As measured, CsIO3 (R3m) has a volume of 20.37 Å³/atom (296 K, diffraction). HSE06 gives CsIO3 (space group R3m) a mean atomic volume of 21.3 Å³/atom.
Measurements on Be2B (Fm-3m) find a formation enthalpy of -16.7 kcal/mol (298 K). r2SCAN0 gives antifluorite Be2B (space group Fm-3m) a heat of formation of 0.12 eV atom⁻¹.
Experimentally, EuIrGe3 (I4mm) has a = 4.43, c = 10.041 Å (tetragonal BaNiSn3-type, powder XRD). r2SCAN+rVV10 predicts that EuIrGe<sub>3</sub> (space group I4mm) has an a-axis length of 4.406 Å and a c-axis lattice parameter of 10.018 Å.
Measurements on Ce2O3 (P-3m1) find a band gap of 2.4 eV (optical measurement). HISS predicts that Ce2O3 (space group P-3m1) (on the r2SCAN+U structure) has a calculated band-gap energy of 4.07 eV.
When KCl (Fm-3m) is measured, the zone-centre TO phonon is 141 cm⁻¹. rVV10 predicts that KCl has a transverse optical phonon frequency at the Γ point of 154 cm⁻¹.
r2SCAN gives ordered Ba<sub>0.6</sub>Sr<sub>0.4</sub>TiO<sub>3</sub> (space group C2/m) a cohesive energy E<sub>coh</sub> of 6.45 eV atom⁻¹.
r2SCAN+D4 predicts that ZrB<sub>12</sub> (space group Fm-3m) has a heat of formation of -0.24 eV atom⁻¹.
BEEF-vdW, with its ensemble's spread gives Ni<sub>2</sub>ZrAl (space group Fm-3m) a heat of formation of -0.62 eV atom⁻¹.
Measurements on Tl2Hg3S4 (C2/c) find an optical gap of 2.05 eV (at an unstated temperature). vdW-DF-cx predicts that Tl<sub>2</sub>Hg<sub>3</sub>S<sub>4</sub> (space group C2/c) has a calculated band-gap energy of 1.39 eV.
Experiment gives PbS (Fm-3m) a highest zone-centre phonon of 65 cm⁻¹ (at 300 K). revPBE gives galena (PbS) (space group Fm-3m) (remark: negative for an imaginary frequency, though too near zero to be told from a real one; without LO-TO splitting) a highest Γ-point phonon frequency of -1 cm⁻¹.
Measurements on GdFe3(BO3)4 (R32) find a = 9.52, c = 7.544 Å (trigonal huntite type, single crystal, 293 K, hexagonal setting, single-crystal X-ray diffraction). PBE+U predicts that huntite-type GdFe<sub>3</sub>(BO<sub>3</sub>)<sub>4</sub> has an a-axis length of 9.655 Å and a c-axis lattice parameter of 7.712 Å.
When Tl6SeI4 (P4/mnc) is measured, the formation enthalpy is -609.7 kJ/mol (298 K, EMF). MS2 predicts that Tl6SeI4 (space group P4/mnc) has a heat of formation of -0.51 eV atom⁻¹.
B3LYP gives tetragonal FeSe (remark: in its own antiferromagnetic order) a net magnetization of 0.00 μB/atom.
As measured, Sr3Cr2O8 (monoclinic, orbitally ordered, C2/c) has a saturation moment per atom of 0.1515 μB (single crystal, in a saturating field, 1.5 K, pulsed high-field magnetisation). HSE06 gives Sr<sub>3</sub>Cr<sub>2</sub>O<sub>8</sub> (space group R-3m) a net magnetization of 0.15 μB/atom.
In the lab, ThO2 (Fm-3m) shows a band gap of 5.75 eV. optB86b-vdW predicts that ThO2 (space group Fm-3m) has a calculated direct gap E<sub>g</sub>^dir of 4.52 eV.
In the lab, CaTe2O5 (P21/c) shows a volume of 16.87 Å³/atom (293 K, diffraction). HSE06+D3 gives CaTe<sub>2</sub>O<sub>5</sub> (space group P2<sub>1</sub>/c) a mean atomic volume of 16.1 Å³/atom.
Experimentally, GeS2 (P21/c) has a = 6.695, b = 16.037, c = 11.423 Å (monoclinic layered, single crystal, 300 K, single-crystal X-ray diffraction, on the paper's own axes). r2SCAN+D3 predicts that layered monoclinic GeS<sub>2</sub> has an a-axis length of 6.724 Å, a lattice parameter b of 16.124 Å, a c-axis lattice parameter of 11.455 Å and a ∠(a, c) of 90.81 degrees.
In the lab, AuCl3 (P21/c) shows a = 6.57, b = 11.04, c = 6.44 Å (X-ray cell quoted from Acta Cryst. 11, on the paper's own axes). optB88-vdW gives AuCl3 (space group P21/c) an a-axis length of 6.452 Å, a lattice parameter b of 11.038 Å, a c-axis lattice parameter of 6.458 Å and a ∠(a, c) of 113.93 degrees.
When NaCrSi2O6 (C2/c) is measured, the ordered moment is 2.3 μB (for Cr). PBE+D3 predicts that NaCrSi<sub>2</sub>O<sub>6</sub> pyroxene has a spin moment of chromium of 2.34 μ_B.
r2SCAN predicts that AlB2-type LuB<sub>2</sub> has a cohesive energy E<sub>coh</sub> of 6.34 eV atom⁻¹.
Experiment gives Na2Ti6O13 (C2/m) a band gap of 3.5 eV (powder). HSE06 with spin-orbit coupling predicts that Na<sub>2</sub>Ti<sub>6</sub>O<sub>13</sub> (space group C2/m) (at the r2SCAN geometry) has a calculated band-gap energy of 4.65 eV.
HSE06 gives Zn<sub>3</sub>P<sub>2</sub>S<sub>8</sub> (space group P-4n2) a heat of formation of -0.55 eV atom⁻¹.
Experimentally, SrSO4 (Pnma) has a formation enthalpy of -1453.1 kJ/mol (298 K). SCAN gives celestine (SrSO<sub>4</sub>) a heat of formation of -2.45 eV atom⁻¹.
Experimentally, Bi4Ge3O12 (I-43d) has a band gap of 4.1 eV (eulytite, 298 K, approximate). TASK predicts that BGO (Bi<sub>4</sub>Ge<sub>3</sub>O<sub>12</sub>) (at the r2SCAN geometry) has a calculated direct gap E<sub>g</sub>^dir of 5.22 eV.
LDA gives Li2EuGeS4 (space group I-42m) a calculated direct gap E<sub>g</sub>^dir of 0.08 eV.
In the lab, YbAs (Fm-3m) shows a volume of 23.12 Å³/atom (diffraction). PBE gives rocksalt YbAs a mean atomic volume of 24.5 Å³/atom.
In experiments on Nb (Im-3m), a = 3.295 Å (bcc (A2)). r2SCAN0 gives Nb an a-axis length of 3.299 Å.
Measurements on CeO2 (Fm-3m) find a volume of 13.19 Å³/atom (295 K, diffraction). PBE gives ceria (CeO<sub>2</sub>) a mean atomic volume of 13.6 Å³/atom.
As measured, MoSe2 (P63/mmc) has a bulk modulus of 45.7 GPa. r2SCAN predicts that 2H-MoSe<sub>2</sub> has a compression modulus of 36 GPa.
vdW-DF3-opt2 predicts that A15 V<sub>3</sub>Si (space group Pm-3n) has a net magnetization of 0.00 μB/atom.
In the lab, MgH2 (P42/mnm) shows a = 4.52, c = 3.025 Å (β, rutile type). vdW-DF-cx gives α-MgH<sub>2</sub> (space group P4<sub>2</sub>/mnm) an a-axis length of 4.510 Å and a c-axis lattice parameter of 3.024 Å.
vdW-DF2 predicts that scheelite-type BaMoO<sub>4</sub> has a G (polycrystalline average) of 24.9 GPa, an aggregate Young's modulus of 65.4 GPa, a ν (polycrystalline) of 0.312, a C<sub>11</sub> of 89.4 GPa, a C<sub>12</sub> of 48.9 GPa and a C<sub>13</sub> of 41.3 GPa.